Calculated properties

PBEsol run on Co2Pd (No. 71) finished: maximum first-shell bond length around palladium = 2.591 Å
PBEsol run on Ti4AlSi3 (No. 139) finished: atomic volume = 14.3 Å^3/atom
PET-OMat-S (machine-learned potential) run on MnTe (P63/mmc) (remark: not the ground state; without LO-TO splitting) finished: highest optical phonon frequency at Γ = 154 cm^-1 [expt.: MnTe (F-43m): highest zone-centre phonon 190 cm⁻¹ (film, 17 K, Raman scattering)]
PBEsol run on Mg5Cd2O7 (No. 12), (001)-plane biaxial strain: -3% finished: computed band gap = 1.74 eV
PET-OMat-S (machine-learned potential) run on TaNbO5 (I4mm) finished: atomic volume = 19.5 Å^3/atom
PBE run on NbPO5 (P4/nmm), -3% biaxial strain in the (001) plane finished: computed lowest direct bandgap = 3.732 eV
PBE run on Pb2ZrSnO6 (I4mm), -0.5% biaxial strain in the (001) plane finished: energy relative to the unstrained structure = 0.631 meV/atom, average in-plane stress (tensile positive) = -1.175 GPa
optB86b-vdW run on fcc Ni finished: magnetic moment = 0.59 Bohr magnetons per atom [expt.: saturation moment per atom 0.6 μB (bulk value)]